Computed values

Task: estimate the r2SCAN result for Zr3NbTi2Ge4 [#38] (under biaxial strain of -0.8% in the (100) plane).
Answer: unit-cell parameter a 3.756 angstrom, b-axis lattice constant 9.753 angstrom, unit cell dimension c 9.686 angstrom, ρ_calc 7.046 g cm⁻³, mean distance to the closest neighbouring atom 2.632 angstrom and minimum first-shell distance around Nb 2.648 angstrom

Q: What does r2SCAN give for Cu2O [Imma] (-0.5% biaxial strain in the (010) plane)?
A: The unit-cell parameter a is 6.586 angstrom, the b-axis lattice constant is 7.487 angstrom, the unit cell dimension c is 3.136 angstrom, the ρ_calc is 6.147 g cm⁻³, the mean distance to the closest neighbouring atom is 1.863 angstrom and the minimum first-shell distance around O is 1.859 angstrom.
When unstrained Cu2O (Pn-3m) is measured, the density is 6 g/cm³ (293 to 298 K).

Q: What does r2SCAN give for Sr2HfO4 [#139] (at 15 GPa)?
A: The unit-cell parameter a is 3.960 angstrom, the unit cell dimension c is 12.37 angstrom, the ρ_calc is 7.153 g cm⁻³, the mean distance to the closest neighbouring atom is 2.097 angstrom and the average Hf-site bond length (6 nearest neighbors) is 2.005 angstrom.

Q: What does PBEsol give for MnN [#139]?
A: The unit-cell parameter a is 2.901 angstrom, the unit cell dimension c is 4.039 angstrom, the ρ_calc is 6.735 g cm⁻³, the mean distance to the closest neighbouring atom is 2.019 angstrom, the minimum first-shell distance around N is 2.019 angstrom and the longest N bond length in the first coordination shell is 2.052 angstrom.
In the lab, it shows a = 2.994, c = 4.175 Å (synchrotron powder X-ray diffraction).

Task: estimate the PBEsol result for Pb2CdSn3S6 [#12] (uniaxial [100] strain of -3%).
Answer: unit-cell parameter a 17.20 angstrom, b-axis lattice constant 4.103 angstrom, unit cell dimension c 8.162 angstrom, ρ_calc 6.311 g cm⁻³, mean distance to the closest neighbouring atom 2.709 angstrom and minimum first-shell distance around S 2.590 angstrom

Q: What does PBEsol give for Pd2MnGa [#225] (at 10 GPa)?
A: The unit-cell parameter a is 5.994 angstrom, the ρ_calc is 10.41 g cm⁻³, the mean distance to the closest neighbouring atom is 2.595 angstrom, the minimum first-shell distance around Mn is 2.595 angstrom, the longest Mn bond length in the first coordination shell is 2.595 angstrom and the change in cell volume is -5.016 %.
Measurements on Pd2MnGa (Fm-3m) at ambient pressure find a = 6.164 Å (130 K, powder X-ray diffraction).

Task: estimate the r2SCAN result for Ti2TaNbRu2Al10 [#139].
Answer: unit-cell parameter a 5.387 angstrom, unit cell dimension c 16.85 angstrom, ρ_calc 5.716 g cm⁻³ and mean distance to the closest neighbouring atom 2.690 angstrom

Q: What does PBEsol give for TiWAl10 [#149] (under biaxial strain of +1.5% in the (0001) plane)?
A: The unit-cell parameter a is 4.976 angstrom, the unit cell dimension c is 8.881 angstrom, the ρ_calc is 4.374 g cm⁻³, the mean distance to the closest neighbouring atom is 2.755 angstrom, the minimum first-shell distance around Ti is 2.786 angstrom and the longest Ti bond length in the first coordination shell is 2.873 angstrom.

Task: estimate the r2SCAN result for TaNbFe4Pt2 [#123] (without spin polarization).
Answer: unit-cell parameter a 3.801 angstrom, unit cell dimension c 14.53 angstrom, ρ_calc 14.04 g cm⁻³ and mean distance to the closest neighbouring atom 2.627 angstrom

Q: What does r2SCAN give for B2 PdCu?
A: The unit-cell parameter a is 2.984 angstrom, the ρ_calc is 10.63 g cm⁻³, the mean distance to the closest neighbouring atom is 2.584 angstrom and the min. NN distance for Pd is 2.584 angstrom.
Experimentally, it has a = 2.99 Å (CsCl type).

Task: estimate the r2SCAN result for NiAs-type NbS [#194] (uniaxial [1-100] strain of -3%).
Answer: unit-cell parameter a 3.233 angstrom, unit cell dimension c 6.683 angstrom, ρ_calc 6.720 g cm⁻³, mean distance to the closest neighbouring atom 2.515 angstrom, minimum first-shell distance around S 2.515 angstrom and longest S bond length in the first coordination shell 2.523 angstrom
When unstrained NbS (NiAs type, P63/mmc) is measured, a = 3.32, c = 6.46 Å (298 K).

Q: What does PBEsol give for Fe3Ge [#225]?
A: The unit-cell parameter a is 5.634 angstrom, the ρ_calc is 8.921 g cm⁻³ and the mean distance to the closest neighbouring atom is 2.440 angstrom.
As measured, Fe3Ge (Fm-3m) has a = 5.77 Å (nanostructure, HAADF-STEM).

Task: estimate the r2SCAN+rVV10 result for massicot (PbO).
Answer: unit-cell parameter a 5.917 angstrom, b-axis lattice constant 5.501 angstrom, unit cell dimension c 4.721 angstrom, ρ_calc 9.646 g cm⁻³, mean distance to the closest neighbouring atom 2.234 angstrom and minimum first-shell distance around O 2.234 angstrom
In the lab, PbO (Pbcm) shows a = 5.876 Å (diffraction, on the paper's own axes) and a density of 9520 kg/m³, or 9.52 g/cm³ (massicot, β).

Q: What does HSE06 give for SrSiO3 [#221]?
A: The unit-cell parameter a is 3.653 angstrom, the ρ_calc is 5.578 g cm⁻³, the mean distance to the closest neighbouring atom is 1.978 angstrom, the minimum first-shell distance around Si is 1.826 angstrom and the longest Si bond length in the first coordination shell is 1.826 angstrom.
When SrSiO3 (hexagonal SrSiO3) is measured, the density is 3.65 g/cm³ (single crystal).

Task: estimate the r2SCAN result for Hf4NbN4 [#87].
Answer: unit-cell parameter a 7.035 angstrom, unit cell dimension c 4.537 angstrom, ρ_calc 12.76 g cm⁻³, mean distance to the closest neighbouring atom 2.207 angstrom, minimum first-shell distance around Hf 2.201 angstrom and longest Hf bond length in the first coordination shell 2.269 angstrom

Task: estimate the r2SCAN result for Co2Ni [#62].
Answer: unit-cell parameter a 4.911 angstrom, b-axis lattice constant 3.531 angstrom, unit cell dimension c 7.364 angstrom, ρ_calc 9.183 g cm⁻³ and mean distance to the closest neighbouring atom 2.442 angstrom

Task: estimate the r2SCAN+D3(BJ) result for HfZrSe2Te2 [#164] (under biaxial strain of -1% in the (0001) plane).
Answer: unit-cell parameter a 3.833 angstrom, unit cell dimension c 26.12 angstrom, ρ_calc 6.824 g cm⁻³, mean distance to the closest neighbouring atom 2.739 angstrom, minimum first-shell distance around Te 2.875 angstrom and longest Te bond length in the first coordination shell 2.904 angstrom

Task: estimate the r2SCAN result for Ag2HgSnSTe3 [Cm] (-0.8% biaxial strain in the (010) plane).
Answer: unit-cell parameter a 8.750 angstrom, b-axis lattice constant 9.068 angstrom, unit cell dimension c 7.616 angstrom, ρ_calc 6.345 g cm⁻³, mean distance to the closest neighbouring atom 2.622 angstrom and minimum first-shell distance around S 2.441 angstrom

Q: What does r2SCAN give for epsilon-Mn4N?
A: The unit-cell parameter a is 3.984 angstrom, the ρ_calc is 6.140 g cm⁻³ and the mean distance to the closest neighbouring atom is 2.157 angstrom.
When Mn4N (Pm-3m) is measured, a = 3.868 Å (ε, cubic perovskite type, powder, Debye-Scherrer X-ray diffraction) and the density is 6.76 g/cm³ (X-ray).

Task: estimate the r2SCAN result for In5GaTe8 [#82].
Answer: unit-cell parameter a 10.17 angstrom, unit cell dimension c 9.007 angstrom, ρ_calc 5.936 g cm⁻³, mean distance to the closest neighbouring atom 2.818 angstrom, minimum first-shell distance around In 2.838 angstrom and longest In bond length in the first coordination shell 3.245 angstrom

Q: What does r2SCAN give for Ir2Co3PtAl2 [#47] (under biaxial strain of -1% in the (001) plane)?
A: The unit-cell parameter a is 3.671 angstrom, the b-axis lattice constant is 3.673 angstrom, the unit cell dimension c is 7.741 angstrom, the ρ_calc is 12.89 g cm⁻³, the mean distance to the closest neighbouring atom is 2.597 angstrom and the minimum first-shell distance around Ir is 2.597 angstrom.

Task: estimate the r2SCAN result for CdZn3SnO6 [R3m].
Answer: unit-cell parameter a 3.390 angstrom, unit cell dimension c 41.99 angstrom, ρ_calc 6.237 g cm⁻³ and mean distance to the closest neighbouring atom 2.017 angstrom

Task: estimate the r2SCAN result for Rh8FeCo [#65].
Answer: unit-cell parameter a 3.805 angstrom, b-axis lattice constant 18.58 angstrom, unit cell dimension c 3.806 angstrom, ρ_calc 11.58 g cm⁻³ and mean distance to the closest neighbouring atom 2.631 angstrom

Task: estimate the PBEsol result for Li2MnCl4 [#121] (under biaxial strain of +2.4% in the (001) plane).
Answer: unit-cell parameter a 5.672 angstrom, unit cell dimension c 10.34 angstrom, ρ_calc 2.104 g cm⁻³, mean distance to the closest neighbouring atom 2.342 angstrom, minimum first-shell distance around Li 2.373 angstrom and longest Li bond length in the first coordination shell 2.373 angstrom